First-principles data

Measurements on Mg (P63/mmc) find a volume of 23.79 Å³/atom (diffraction). Mg (I4/mmm) was studied in PBEsol+D3, where its volume equals 22.0 Å³/atom. Within GGA-PBEsol, BaNbP2O8 (P-3m1) is found to have a volume of 14.6 Å³/atom. La3MgO (Pm-3m) (-2% [001] uniaxial strain) was studied in GGA-PBEsol, where its volume equals 25.4 Å³/atom. CoPtSi (P4/nmm) (-1.5% [001] uniaxial strain) was studied in PET-OMat-S (machine-learned potential), where its volume equals 12.9 Å³/atom. Within GGA-PBEsol, Ga2Ge2NY2 (I4/mmm) (at 5 GPa) is found to have a volume of 17.4 Å³/atom. Ag3Ba2NiSi2 (P3m1) was studied in MACE-MPA-0 (machine-learned potential), where its volume equals 24.5 Å³/atom. When unstrained Nb2O5 (C2/m) is measured, the volume is 14.64 Å³/atom (diffraction). R-Nb2O5 (C2/m) ((100) biaxial strain, ε = +1.5%) was studied in AM05, where its volume equals 14.2 Å³/atom. AlRh2Ta (P4/mmm) (-3% [110] uniaxial strain) was studied in HSE06, where its volume equals 14.1 Å³/atom. Fe4MnNiPd2 (P4/mmm) (+1.2% [100] uniaxial strain) was studied in PET-OMat-S (machine-learned potential), where its volume equals 12.6 Å³/atom. HfPdSb (P-62m) ((0001) biaxial strain, ε = +1%) was studied in rMS-RPBEl, where its volume equals 19.4 Å³/atom. Within HSE06, Mg2NY6 (Fm-3m) is found to have a volume of 26.9 Å³/atom. Cr2GaC MAX phase (P63/mmc) (+2% uniaxial strain along [0001]) was studied in TM, where its volume equals 10.9 Å³/atom. Within GGA-PBEsol, Fe4Ni3 (I4/mmm) (-1.2% [001] uniaxial strain) is found to have a volume of 10.7 Å³/atom. Within rev-vdW-DF2, ClRuTe (P-1) (ordered P-1 structure with 54% unlike-atom pairs) is found to have a volume of 22.6 Å³/atom. Cs2Li4O6W (P-3m1) was studied in GGA-PBEsol, where its volume equals 13.0 Å³/atom. Measurements on unstrained ScSiSm (I4/mmm) find a volume of 23.48 Å³/atom (diffraction). ScSiSm (I4/mmm) ((100) biaxial strain, ε = -1.2%) was studied in GGA-PBEsol, where its volume equals 23.2 Å³/atom. GeLi2Sn3Te6 (C2/m) was studied in GGA-PBEsol, where its volume equals 27.0 Å³/atom. Cr4Ta5W (P4/mmm) (at 3 GPa) was studied in r²SCAN, where its volume equals 14.9 Å³/atom. Within GGA-PBEsol, NbIr2Ni (Cmcm) is found to have a volume of 13.8 Å³/atom. KInCl3 (R3) was studied in PET-MAD-S 1.6+D3(BJ) (machine-learned potential), where its volume equals 30.5 Å³/atom. antifluorite GeMg2 was studied in MS2, where its volume equals 21.6 Å³/atom. AgW (Pm-3m) (at 6 GPa) was studied in r²SCAN, where its volume equals 15.9 Å³/atom. Within PET-OMAD-S (machine-learned potential), Mo5Nb2 (C2/m) ((001) biaxial strain, ε = -3%) is found to have a volume of 15.4 Å³/atom. Sn4Ge3Si3 (Imm2) (-3% biaxial strain in the (001) plane) was studied in GFN1-xTB (tight binding), where its volume equals 26.1 Å³/atom.